Computed values

La₂YAlO₆ (space group I4/m, tetragonal), at the lattice parameters of La₂ScAlO₆ by DFT (PBEsol) -> theoretical VBM–CBM gap 3.37 eV
BaSrAu₃Ge₄As (space group Pmm2, orthorhombic) by HSE06 hybrid DFT -> theoretical VBM–CBM gap 0.00 eV
YTaN₂O (space group Fmmm, orthorhombic) by AM05 -> theoretical VBM–CBM gap 0.94 eV; vs experimental value: YTaN2O (alloy, Pnma): band gap = 2.1 eV (diffuse reflectance)
SnPtS₄ (space group Pma2, orthorhombic) by r2SCAN meta-GGA -> theoretical VBM–CBM gap 1.73 eV
MnNi5Ga4 (space group P4/mmm) by optB86b-vdW -> theoretical VBM–CBM gap 0.00 eV
AuVF6 (space group R-3), +3% uniaxial strain along [0001] by MVS -> theoretical VBM–CBM gap 1.03 eV
HfSnPt₂S₈ (space group C2/m, monoclinic) by HSE06 hybrid DFT -> theoretical VBM–CBM gap 1.45 eV
TiSn₃O₈ (space group Immm, orthorhombic) by DD-PBE0 -> theoretical VBM–CBM gap 3.99 eV
RuCuC₅N₆O (space group I4mm, tetragonal) by DD-RSH-CAM -> theoretical VBM–CBM gap 5.74 eV
WPt₅ (space group P4/mmm, tetragonal), at 8 gigapascals by OFR2 -> theoretical VBM–CBM gap 0.00 eV
Hf₂TiPd₂Ni₂Sb₄ (space group Pm, monoclinic) by BLYP -> theoretical VBM–CBM gap 0.00 eV
La₂LuScGa₄ (space group P4/mmm, tetragonal) by DFT (PBEsol) -> theoretical VBM–CBM gap 0.00 eV
Pd3Ag2Bi (space group Cmmm), on the lattice of Pd3Ag2Sn by HSE06 hybrid DFT -> theoretical VBM–CBM gap 0.00 eV
ordered PbSn₀.₅Si₀.₅As₂ (space group I4̄, tetragonal), at the lattice parameters of Pb₂SnSiP₄ by DFT (PBEsol) -> theoretical VBM–CBM gap 0.00 eV
Ta8CoPd3 (space group P4/mmm) by PBEsol+DMFT -> theoretical VBM–CBM gap 0.00 eV
Ru₃Pt₅ (space group Cmmm, orthorhombic), at the lattice parameters of Ru₃Ni₅ by mBEEF -> theoretical VBM–CBM gap 0.00 eV
ordered ZnS₀.₆Se₀.₄ (space group R3m, rhombohedral), uniaxial [0001] strain of -1.5% by vdW-DF2 -> theoretical VBM–CBM gap 1.11 eV
Ag₅Au₂ (space group I4/mmm, tetragonal), -1% equibiaxial strain in (100) by HSE06 hybrid DFT -> theoretical VBM–CBM gap 0.00 eV
Zr₂Cr₂CN₃ (space group Imm2, orthorhombic), spins antiparallel between neighbouring (001) planes by vdW-DF-C09 -> theoretical VBM–CBM gap 0.00 eV
CdSiO₃ (cadmium metasilicate) (space group P2₁/c, monoclinic) by DFT (PBEsol) -> theoretical VBM–CBM gap 2.64 eV; vs experimental value: band gap = 5.1 eV (powder, 10 K, synchrotron UV-VUV luminescence excitation edge)
L12 TiCo₃, uniaxial [111] strain of +1.6% by SOGGA11 -> theoretical VBM–CBM gap 0.00 eV
ordered W₀.₅Mo₀.₅ (space group Cmm2, orthorhombic), +2% equibiaxial strain in (001) by r2SCAN meta-GGA -> theoretical VBM–CBM gap 0.00 eV
RbLiGeF6 (space group P312), +2% biaxial strain in the (11-20) plane by PBEsol0 -> theoretical VBM–CBM gap 9.30 eV
orthorhombic silicon disulfide by SOGGA -> theoretical VBM–CBM gap 2.86 eV